First-principles data

Q: What does r2SCAN meta-GGA give for α-titanium (biaxially strained by +1.5% in the (0001) plane)?
A: The cell volume per atom is 17.6 Å³ per atom.
As measured, unstrained Ti (P63/mmc) has a volume of 17.66 Å³/atom (diffraction).

Q: What does Stillinger-Weber (force field) give for rhombohedral ordered Hg0.5Zn0.5S0.5Se0.5 [R3m]?
A: The cell volume per atom is 23.8 Å³ per atom.

Task: estimate the rev-vdW-DF2 result for hexagonal sodium strontium phosphide NaSrP [P-62m].
Answer: cell volume per atom 25.2 Å³ per atom

Q: What does r2SCAN meta-GGA give for bromargyrite (silver(I) bromide)?
A: The cell volume per atom is 24.2 Å³ per atom.
Experiment gives it a volume of 24.04 Å³/atom (diffraction).